First-principles data

| compound | symmetry | experimental value | theory | atomic volume [A^3/atom] |
|---|---|---|---|---|
| orthorhombic Pt1 Ti2 V1 | Ama2 | - | DFT (PBEsol) | 14.7 |
| rhombohedral Cd1 Hg3 S2 Te2 | R3m | - | MACE-MPA-0+D3(BJ) (machine-learned potential) | 30.6 |
| β-barium hexafluorozirconate | - | volume 15.02 Å³/atom (293 K, diffraction) | HSE06 hybrid DFT | 15.1 |
| tetragonal Pt8 Ti1 | I4/mmm | volume 14.96 Å³/atom (diffraction) | MEAM (force field) | 15.2 |
| NaAgGa2Te4 | I-42m | - | PET-OMat-S+D3(BJ) (machine-learned potential) | 31.8 |
| tetragonal Ba1 Ca4 Pb3 Te8 | I4/mmm | - | PET-OMat-S (machine-learned potential) | 35.4 |
| MgCdZnTe3 | Imm2 | - | DFT (PBEsol) | 31.7 |
| trigonal Ba1 Bi1 Cl6 Li1 | P312 | - | r2SCAN meta-GGA | 30.1 |
| trigonal Co12 Ga1 Ge2 Nb8 Si1 | P3m1 | - | r2SCAN meta-GGA | 12.8 |
| monoclinic As1 In6 N2 P1 Sb2 | Cm | - | HSE06 hybrid DFT | 25.2 |
| rhombohedral Al1 As1 Cd1 Se1 | R3m | - | DFT (PBEsol) | 25.1 |
| TiNb5Co3Ni3 | Imm2 | - | PET-OMat-S (machine-learned potential) | 14.2 |
| cubic Ag1 Pd1 Zn2 | Fm-3m | - | r2SCAN+D3(BJ) | 14.3 |
| tetragonal Ir4 Sc3 Ti1 | P4/mmm | - | r2SCAN meta-GGA | 16.2 |
| Ti5Ru6Sb | Immm | - | r2SCAN meta-GGA | 14.7 |
| cubic Fe2 Ti1 Zn20 | Fd-3m | - | r2SCAN meta-GGA | 13.8 |
| orthorhombic Al1 As1 Ga1 Sb1 | Pmc2_1 | - | r2SCAN meta-GGA | 25.9 |
| monoclinic Au1 Ba1 Sb1 Se3 | P2_1/m | - | r2SCAN meta-GGA | 28.0 |
| orthorhombic Cr2 Mn1 Ti5 Zr4 | Amm2 | - | PET-OMat-S (machine-learned potential) | 17.5 |
| orthorhombic Br7 Cs1 Lu2 | Cmmm | - | DFT (PBEsol) | 33.7 |
| cubic Al1 Mn2 Ti1 | Fm-3m | - | SevenNet-0 (machine-learned potential) | 13.2 |
| orthorhombic Au1 B1 | Fmmm | - | DFT (PBEsol) | 14.1 |
| TiMo | Pmmn | - | r2SCAN+rVV10 | 15.9 |
| fcc platinum | - | volume 15.09 Å³/atom (diffraction) | DFT (PBEsol) | 15.0 |